Calculated properties

HfTi5N6 [P-6m2] / DFT (r2SCAN) / DOS within ~0.4 eV of E$_F$: 0.356 states/eV per atom
Ba1 O6 Sr1 Ti2 [#6], +0.8% isotropic strain within the (100) plane / PET-OMAD-S (machine-learned potential) / atomic volume: 12 Å³ per atom
Nb1 O3 Sr1 [#74] / AM05 / DOS within ~0.2 eV of E$_F$: 0.243 states/eV per atom
β-Ag$_2$Te [#14], +1.6% isotropic strain within the (010) plane / DFT (PBE) / computed E$_g$: 0.0 eV; vs measured: unstrained Ag2Te (P21/c): band gap 0.06 eV
AlGa2N3 [Imm2], +1.5% biaxial strain in the (001) plane / PET-OMat-S (machine-learned potential) / atomic volume: 12 Å³ per atom
As4 I1 P1 [#99] / rev-vdW-DF2 (remark: doubtful) / DOS within ~0.2 eV of E$_F$: 0.462 states/eV per atom
Re1 S1 Se1 [#160] / optB88-vdW (remark: without LO-TO splitting) / ω$_{max}$(Γ): 351 cm-1
CaCu5-type LaCo$_5$ [#191] / DFT (PBEsol) / total magnetic moment per atom: 1.2 Bohr magnetons per atom; vs measured: saturation moment per atom 1.18 μB (CaCu5 type, 4.2 K)
O8 Si1 Ti3 [#12], +0.8% isotropic strain within the (001) plane / rigid-ion Morse (force field) / atomic volume: 10 Å³ per atom
C2 Si1 V1 [#186] / PET-MAD-S 1.6 (machine-learned potential) / elastic stiffness c44: 78.02 GPa / Poisson's ratio (Voigt–Reuss–Hill average): 0.291 / longitudinal wave speed c$_L$ in a polycrystal: 9.545 km/s / v$_t$ (polycrystal): 5.186 km/s / Θ$_D$ (elastic): 776.9 K
As4 B1 In3 [#6] / DFT (PBE) / lattice parameter a: 6.801 angstrom / length of lattice vector b: 4.099 angstrom / cell parameter along the c axis: 7.209 angstrom / ρ$_{calc}$: 5.412 g/cm³ / average nearest-neighbor distance: 2.390 angstrom / conventional unit-cell parameter β: 90.12 °
Ga1 S1, 2D sheet, uniaxially strained in-plane by -0.8%, normal to a shortest lattice vector / HSE06@PBE / E$_{vac}$ − E$_{VBM}$: 6.8 eV
Fe1 Mn1 [#123] / r²SCAN+rVV10 (remark: doubtful) / DOS within ~0.2 eV of E$_F$: 1.370 states/eV per atom / Fermi velocity averaged over the Fermi surface: 3.329 10⁵ m/s
N1 Ti1 [#225], cell parameters taken from ZrN / DFT (PBEsol) / DOS within ~0.2 eV of E$_F$: 0.592 states/eV per atom / Fermi velocity averaged over the Fermi surface: 5.448 10⁵ m/s
C5 Si4 Ta1 [#156] / DFT (PBEsol) (remark: doubtful: it includes the strain energy of another functional's geometry) / formation energy per atom: -0.1 eV per atom
HfZrTiN3 [P3m1] / DFT (PBEsol) / DOS within ~0.2 eV of E$_F$: 0.354 states/eV per atom